Calculations on LiNbO2 (space group P63/mmc) (+1% biaxial strain in the (0001) plane) with MACE-MPA-0 (machine-learned potential) yield a volume of 10.3 Å³/atom. In the lab, unstrained LiNbO2 (P63/mmc) shows a volume of 9.66 Å³/atom (diffraction).

With GGA-PBEsol, we obtain for PbSi3Ge4 (space group #156) (-3% biaxial strain parallel to (0001)) a volume of 22.5 Å³/atom.

With rVV10, we obtain for GaInNAs (space group #160) a volume of 19.3 Å³/atom.

Calculations on MgZn3Te4 (space group #38) (+0.75% biaxial strain parallel to (001)) with PBE+D3(BJ) yield a volume of 29.7 Å³/atom.

With GGA-PBE, we obtain for antiperovskite La3AlN (space group #221) a volume of 26.9 Å³/atom.

With MACE-MPA-0 (machine-learned potential), we obtain for Sr2TiZrO6 (space group #123) a volume of 13.5 Å³/atom.

With revPBE+D3(BJ), we obtain for La2SnN2S2 (space group #187) (2 GPa) a volume of 20.0 Å³/atom.

Calculations on VNb3N4 (space group #166) with PET-OMat-S (machine-learned potential) yield a volume of 10.5 Å³/atom.

With SevenNet-l3i5 (machine-learned potential), we obtain for W3MoO12 (space group P4/mmm) (-2% uniaxial strain along [001]) a volume of 14.1 Å³/atom.

With GGA-PBEsol, we obtain for Os4Cd3Si3 (space group #12) a volume of 14.9 Å³/atom.

Calculations on NiAs-type BaO (+0.5% biaxial strain parallel to (0001)) with PBE+D3(BJ) yield a volume of 20.9 Å³/atom.

Calculations on ferruccite (NaBF4) (+2% biaxial strain parallel to (001)) with GGA-PBE yield a volume of 13.1 Å³/atom. Experiment gives unstrained NaBF4 (Cmcm) a volume of 12.11 Å³/atom (diffraction).

Calculations on In3AlSbP3 (space group #25) with PET-MAD-S 1.6 (machine-learned potential) yield a volume of 26.5 Å³/atom.

With MACE-MPA-0 (machine-learned potential), we obtain for ScYO3 (space group #161) a volume of 13.2 Å³/atom.

With GGA-PBE, we obtain for MgHfN2 (space group I-42d) a volume of 14.3 Å³/atom.

With GGA-PBEsol, we obtain for Ba4BiAsSb2O12 (space group I4/mmm) (+2% uniaxial strain along [001]) a volume of 14.9 Å³/atom.

With PET-MAD-S 1.6 (machine-learned potential), we obtain for B1 RbCl (-3% biaxial strain parallel to (001)) a volume of 34.2 Å³/atom. Experiment gives unstrained RbCl (Fm-3m) a volume of 35.60 Å³/atom (diffraction).

With r²SCAN, we obtain for PtZnSeTe (space group P4/mmm) (-2.4% uniaxial strain along [110]) a volume of 20.1 Å³/atom.

With PET-OMAD-S (machine-learned potential), we obtain for Na4CdTl3 (space group #115) (-1% biaxial strain parallel to (100)) a volume of 24.7 Å³/atom.

With rVV10, we obtain for ScGe2SbTe5 (space group #156) a volume of 30.5 Å³/atom.

Calculations on Pb2ZrTiO6 (space group #25) with PET-OMat-S (machine-learned potential) yield a volume of 14.3 Å³/atom.

With optB86b-vdW, we obtain for NaTl (space group #227) a volume of 26.8 Å³/atom. Experimentally, it has a volume of 26.19 Å³/atom (diffraction).

Calculations on GaB2N3 (space group #63) with r2SCAN+rVV10 yield a volume of 9.8 Å³/atom.

Calculations on rock-salt SnSb (space group #225) with r2SCAN+rVV10 yield a volume of 28.6 Å³/atom. Experimentally, SnSb (Fm-3m) has a volume of 28.79 Å³/atom (diffraction).

Calculations on NbVO5 (space group #8) with GGA-PBEsol yield a volume of 13.0 Å³/atom.

With PET-OMat-S (machine-learned potential), we obtain for K3CuO2 (space group #224) (4 GPa) a volume of 18.1 Å³/atom.

With GGA-PBEsol, we obtain for IrCo2RuSi4 (space group Pm) a volume of 12.5 Å³/atom.

With PET-MAD-S 1.6 (machine-learned potential), we obtain for Ga5N2P2As (space group #160) a volume of 17.0 Å³/atom.

Calculations on Hf3ZrMoWN6 (space group R3) (+2.4% biaxial strain in the (0001) plane) with GGA-PBEsol yield a volume of 11.5 Å³/atom.

Calculations on Y2GaAlN4 (space group #10) with PET-OMAD-S (machine-learned potential) yield a volume of 11.5 Å³/atom.

Calculations on AgAu4Sn (space group #187) with GGA-PBE yield a volume of 19.2 Å³/atom.

With PET-OMat-S (machine-learned potential), we obtain for MgTi2O4 (space group Fd-3m) (-1.6% biaxial strain in the (001) plane) a volume of 11.0 Å³/atom.